{"formula": "CO2", "sg": "C2, monoclinic", "case": "-1.5% biaxial strain in the (001) plane", "xc": "DFT (PBEsol)", "volume [Å³ per atom]": 9.0, "experiment": "unstrained CO2 (Pa-3): volume 14.82 Å³/atom (150 K, diffraction)"}
{"formula": "SrPbTiSnO6", "sg": "R3m, rhombohedral", "case": "-1.5% uniaxial strain along [0001]", "xc": "PET-MAD-S 1.6 (machine-learned potential)", "volume [Å³ per atom]": 12.7}
{"formula": "Si5C3Ge2", "sg": "Cm, monoclinic", "case": "+1.2% uniaxial strain along [001]", "xc": "GFN1-xTB (tight binding)", "remark": "doubtful: this method may have relaxed the cell to another structure than the given one", "volume [Å³ per atom]": 15.4}
{"formula": "NbW2MoS8", "sg": "P3m1", "xc": "PBE+D3(BJ)", "volume [Å³ per atom]": 17.6}
{"formula": "ZrGeO4", "sg": "Cmmm, orthorhombic", "xc": "rigid-ion Morse (force field)", "volume [Å³ per atom]": 11.1, "experiment": "ZrGeO4 (I41/a): volume 10.41 Å³/atom (diffraction)"}
{"formula": "Cs2AgInCl6 double perovskite", "xc": "PET-OMAD-S (machine-learned potential)", "volume [Å³ per atom]": 28.0, "experiment": "volume 28.68 Å³/atom (213 K, diffraction)"}
{"formula": "barium lanthanum titanium oxide (BaLa2TiO6)", "sg": "R32, rhombohedral", "case": "at 4 GPa", "xc": "DFT (PBE)", "volume [Å³ per atom]": 17.2}
{"formula": "ordered In0.75Ga0.25Se", "sg": "I-42m, tetragonal", "case": "-0.5% biaxial strain in the (001) plane", "xc": "DFT-LDA", "volume [Å³ per atom]": 24.3}
{"formula": "ordered Hf0.5Zr0.5", "sg": "P-6m2, hexagonal", "xc": "WC", "volume [Å³ per atom]": 22.2}
{"formula": "ordered AlSb0.5P0.5", "sg": "R-3m, rhombohedral", "xc": "DFT (PBE)", "volume [Å³ per atom]": 19.9}
{"formula": "GeGa2Te4", "sg": "I-4m2, tetragonal", "xc": "DFT (PBEsol)", "volume [Å³ per atom]": 26.4}
{"formula": "Heusler TaRu2Al", "xc": "r2SCAN+rVV10", "volume [Å³ per atom]": 14.5}
{"formula": "In4O4SeS", "sg": "P-6m2, hexagonal", "case": "-0.5% biaxial strain in the (0001) plane", "xc": "r2SCAN meta-GGA", "volume [Å³ per atom]": 15.3}
{"formula": "titanium oxide (TiO2)", "sg": "P4_2/nmc, tetragonal", "xc": "PBE+U", "volume [Å³ per atom]": 10.3, "experiment": "TiO2 (P42/mnm): volume 10.41 Å³/atom (diffraction)"}
{"formula": "hafnium niobium titanium carbide (Hf2Nb2TiC5)", "sg": "I4mm, tetragonal", "case": "at 4 GPa", "xc": "SCAN", "volume [Å³ per atom]": 11.3}
{"formula": "rocksalt PbSe", "xc": "CHGNet 0.3.0 (machine-learned potential)", "volume [Å³ per atom]": 30.0, "experiment": "volume 28.67 Å³/atom (298 K, diffraction)"}